DFT results

Bi2SSeTe (P2/m) was studied in r²SCAN (remark: doubtful: it includes the strain energy of another functional's geometry), where its energy relative to the R3m order with 100% unlike pairs equals -0.999 meV/atom.

CsLiSO (P3m1) was studied in AM05, where its mean electron mass equals 0.68 m_e.

RbTlMg2F6 (P4/mmm) was studied in LDA (remark: doubtful), where its mean electron mass equals 0.67 m_e.

Within r²SCAN, ScBi2AlO6 (P-6m2) is found to have an elastic constant C13 of 131.8 GPa, an elastic constant C33 of 236.5 GPa, an elastic constant C44 of 87.69 GPa, a Poisson's ratio (Hill average) of 0.362, a longitudinal speed of sound in a polycrystal of 5.630 km/s and a transverse speed of sound in a polycrystal of 2.619 km/s.

MgCdZn2O4 (P3m1) (+0.75% biaxial strain in the (0001) plane) was studied in MACE-MPA-0 (machine-learned potential), where its energy relative to the unstrained cell equals 0.717 meV/atom and its mean in-plane stress, positive in tension equals 1.127 GPa.

ZnC12 (P6/mmm) (at the lattice parameters of LiC12) was studied in r²SCAN, where its calculated band gap equals 0.00 eV.

Within r²SCAN+rVV10, Zr3Hf2Se10 (I4/mmm) (at 1.5 GPa) (remark: doubtful) is found to have a density of states within about 0.4 eV of the Fermi level of 0.302 states/eV per atom.

Within PBEsol, LiAg3Al4O8 (C2) is found to have a density of 4.747 g/cm³, a mean distance to the nearest neighbour of 1.866 Å, a lattice constant a of 7.823 Å, a lattice constant b of 7.459 Å, a lattice constant c of 6.792 Å and a β of the conventional cell of 91.01 °.

TaP2 (C2/m) was studied in SevenNet-0 (machine-learned potential), where its energy of formation equals -0.67 eV/atom.

HfSi3C4 (P3m1) was studied in GFN1-xTB (tight binding) (remark: doubtful), where its mean electron mass equals 2.81 m_e.

A two-dimensional crystal of ZrSSe was studied in PBE, where its electron affinity equals 5.22 eV.

GdErV2O8 (I-4m2) (+3.6% shear strain between [110] and [001]) was studied in PBE, where its largest spin moment on one atom equals 6.820 μB and its shear stress equals 1.439 GPa.

BaAl2ZrO6 (R32) was studied in PBEsol, where its density equals 5.801 g/cm³, its mean distance to the nearest neighbour equals 1.996 Å, its lattice constant a equals 5.349 Å and its lattice constant c equals 13.12 Å.

Within PBE+D3(BJ), HfReS2Se2 (P-6m2) is found to have a density of states within about 0.2 eV of the Fermi level of 0.431 states/eV per atom.

Within PBEsol, Cd4SnSe5 (I4/mmm) is found to have a density of states within about 0.2 eV of the Fermi level of 0.171 states/eV per atom.

Within r²SCAN, NiCu (Cmmm) (remark: doubtful) is found to have a density of states within about 0.2 eV of the Fermi level of 0.805 states/eV per atom.

A sheet of RuOCl2 (+2% biaxial strain in its plane) was studied in PBE (remark: without LO-TO splitting), where its top optical phonon equals 662 cm-1.

Within PET-MAD-S 1.6 (machine-learned potential), NaCaLaCl6 (P312) (remark: without LO-TO splitting) is found to have a top optical phonon of 268 cm-1.

NaFeN (P63mc) was studied in PET-OMat-S+D3(BJ) (machine-learned potential), where its volume equals 12.5 Å³/atom.

rock-salt InN (+1.5% biaxial strain in (001), no Poisson relaxation) was studied in RPBE (remark: doubtful), where its density of states within about 0.2 eV of the Fermi level equals 0.029 states/eV per atom.

Sc3CoC4 (Immm) was studied in LDA, where its volume equals 10.5 Å³/atom. In the lab, it shows a volume of 11.11 Å³/atom (293 K, diffraction).

Within r²SCAN+rVV10, CuO (P42/mmc) (remark: doubtful: it includes the strain energy of another functional's geometry) is found to have an energy of formation of -0.77 eV/atom. Experimentally, CuO (C2/c) has a formation enthalpy of -155 kJ/mol (298 K, rounded value given as exercise data).

Cu4NH (P-43m) (+2.4% (001) biaxial strain) was studied in PBEsol (remark: without LO-TO splitting), where its top optical phonon equals 1381 cm-1.

Within PBEsol, Ru2CoPdSi8 (R3m) (P = 6 GPa) is found to have a volume of 13.9 Å³/atom.

Within PBEsol+D3, Rb4HCl3 (P4/mmm) (-1.5% (100) biaxial strain) is found to have an energy relative to the unstrained cell of 1.304 meV/atom and a mean in-plane stress, positive in tension of -0.427 GPa.

Within PBEsol, SrCaTiSnO6 (Pmmm) (P = 2.5 GPa) is found to have a longest distance from Sr to its first shell of neighbours of 2.799 Å and a change in volume of -1.383 %.

Within r²SCAN, WO3 (P-421m) (+2.4% (001) biaxial strain) is found to have a volume of 14.2 Å³/atom. As measured, unstrained WO3 (P21/c) has a volume of 13.22 Å³/atom (diffraction).

Within MACE-MPA-0 (machine-learned potential), Fe2PI (R-3m) is found to have a volume of 17.4 Å³/atom.

Within r²SCAN, Sn6S5Se (P-3m1) is found to have a volume of 24.9 Å³/atom.

LiBiO3 (R-3) was studied in PBE, where its hole mass (harmonic mean over directions) equals 3.256 m_e, its elastic constant C11 equals 154.0 GPa, its elastic constant C12 equals 71.34 GPa, its elastic constant C13 equals 11.77 GPa and its elastic constant C33 equals 69.09 GPa.

Within PBEsol, TaRhCo2 (P4/mmm) (+1.5% biaxial strain in the (100) plane) is found to have a lowest optical phonon at the zone centre (negative if imaginary) of 129.1 cm⁻¹.

D022 TiAl3 (I4/mmm) was studied in PBEsol, where its energy of formation equals -0.41 eV/atom. In experiments on it, the formation enthalpy is -147.7 kJ/mol (298 K, direct reaction calorimetry).